Calculated properties

crystal	symmetry	system	method	remark	result	measured
cubic K2SeBr6	Fm-3m	-	r²SCAN	-	heat of formation -1.13 eV/atom	-
orthorhombic SrRuO3	-	(100) plane strained biaxially by +2.4%, remaining dimensions unchanged	TPSS	doubtful	density of electronic states g(E) within roughly 0.4 eV on either side of the Fermi level 0.884 states/eV per atom	-
orthorhombic ZnHgH3F	Amm2	-	PBE+D3(BJ)	-	heat of formation -0.21 eV/atom	-
trigonal Al2B4N5As	P3m1	at a pressure of 6 GPa	PBE+D3(BJ)	-	density of electronic states g(E) within roughly 0.4 eV on either side of the Fermi level 0.168 states/eV per atom	-
NiPtAgAl	P4mm	-	SCAN	doubtful: it includes the strain energy of another functional's geometry	heat of formation -0.29 eV/atom	-
tetragonal BeTe3	P-421m	-	r²SCAN	-	calculated Eg (direct) 0.746 eV	-
monoclinic PtCu2NiSi4	Pm	-	PET-OMat-S (machine-learned potential)	-	volume per atom 13.8 Å^3/atom	-
rhombohedral ordered Ga0.5Al0.5	R-3m	-1.5% equibiaxial strain in (10-10)	LDA	-	density of electronic states g(E) within roughly 0.2 eV on either side of the Fermi level 0.373 states/eV per atom; average of the two in-plane principal stresses (tension taken as positive) -0.659 GPa	-
trigonal Sn2Ge7Pb3	P3m1	-	MACE-MPA-0 (machine-learned potential)	-	c44 10.65 GPa; ν (Hill average) 0.358; longitudinal sound speed in the polycrystalline material 3.076 km/s; transverse acoustic velocity vT in polycrystalline form 1.447 km/s; ΘD (elastic) 156.7 K	-
hcp Rh	-	-	MACE-MPA-0 (machine-learned potential)	-	lowest optical-branch frequency at the BZ center (negative for an imaginary mode) 125.2 cm⁻¹	-
TaWCN	Cm	-	LDA	-	density of electronic states g(E) within roughly 0.2 eV on either side of the Fermi level 0.103 states/eV per atom	-
In2AlP2As	P3m1	-	GW (G₀W₀@PBE)	-	calculated Eg (direct) 1.369 eV	-
hexagonal Ta2Co12P7	P-6	-	GGA-PBEsol	-	calculated band gap Eg 0.00 eV	-
rhombohedral ScGaP2	R-3m	-	r2SCAN+rVV10	-	density of electronic states g(E) within roughly 0.2 eV on either side of the Fermi level 0.224 states/eV per atom; average vF 4.965 10⁵ m/s	-
fcc Nb	-	-	SCAN	-	density of electronic states g(E) within roughly 0.2 eV on either side of the Fermi level 1.380 states/eV per atom; average vF 5.355 10⁵ m/s	-
orthorhombic PtFe5	Cmmm	-	EAM (force field)	-	volume per atom 11.6 Å^3/atom	-
Hg2O	Pn-3m	-	WC	doubtful	density of electronic states g(E) within roughly 0.2 eV on either side of the Fermi level 0.427 states/eV per atom	-
HfO2	Pbca	-	HSE06@PBE	-	calculated Eg (direct) 5.808 eV	HfO2 (monoclinic, P21/c): smallest direct gap = 5.61 eV (powder, 300 K, diffuse reflectance)
tetragonal GaAlWO6	P-421m	-	LDA	-	orientationally averaged effective hole mass (harmonic average) 1.713 m₀	-
tetragonal Tl2Ge2Cl3Br3	P-4m2	at a pressure of 0.5 GPa	GGA-PBEsol	-	volume change -1.587 %	-
rutile TiO2	P42/mnm	-	GGA-PBEsol	doubtful	static dielectric constant 445.6	static permittivity = 173 (rutile, single crystal, along the principal crystal axis)
cubic Mo6PtAl	Pm-3	under uniaxial strain of -1% in the [001] direction	SevenNet-0 (machine-learned potential)	-	energy difference ΔE with respect to the unstrained lattice 2.180 meV per atom; σ_uniaxial (tensile > 0) -4.419 GPa	-
trigonal Ga2AlPAs2	P3m1	+0.5% equibiaxial strain in (0001)	GFN1-xTB (tight binding)	-	volume per atom 22.9 Å^3/atom	-
open-framework Si (Si24)	-	-1.5% equibiaxial strain in (100)	GGA-PBE	-	orientationally averaged effective hole mass (harmonic average) 0.300 m₀; energy difference ΔE with respect to the unstrained lattice 6.063 meV per atom; average of the two in-plane principal stresses (tension taken as positive) -2.981 GPa	unstrained Si (Fd-3m): hole mass = 0.5 m_e (single effective mass)
monoclinic Sr5V2SbO10	Cm	-	PBE+U	-	calculated E_CBM − E_VBM over the mesh k-points only (may exceed the true Eg, taken as 0 if below 0.1 eV) 0.84 eV	-
ZrO2	P42/nmc	+1.5% biaxial strain in the (110) plane, other dimensions held	HSE06@PBE	-	calculated band gap Eg 6.00 eV	unstrained ZrO2 (tetragonal, P42/nmc): band gap = 5.8 eV
monoclinic KSrFe4As4	C2/m	-	AM05	-	volume per atom 18.1 Å^3/atom	-
orthorhombic Hf2VN3	Immm	spin-polarized, FM	GGA-PBE	-	density of electronic states g(E) within roughly 0.4 eV on either side of the Fermi level 0.421 states/eV per atom; degree of spin polarisation around EF 16.63 %; maximum local spin moment 1.299 μB	-
rhombohedral MgLa2BiO6	R-3	at a pressure of 8 GPa	PET-MAD-S 1.6 (machine-learned potential)	-	volume per atom 13.1 Å^3/atom	-
tetragonal IrVO4	P-421m	-	SevenNet-l3i5 (machine-learned potential)	doubtful: it relaxed to a cell whose proportions differ from the given one's by over 8%; without LO-TO splitting	top zone-centre optical mode 621 cm⁻¹	-
cubic YAl3N4	Pm-3m	using the ScAl3N4 cell parameters	GGA-PBEsol	-	lowest optical-branch frequency at the BZ center (negative for an imaginary mode) -185.7 cm⁻¹; average high-frequency dielectric constant 6.511	-
tetragonal BaPbSn2O6	P4/mmm	-	GGA-PBEsol	-	CBM effective mass 0.23 m₀	-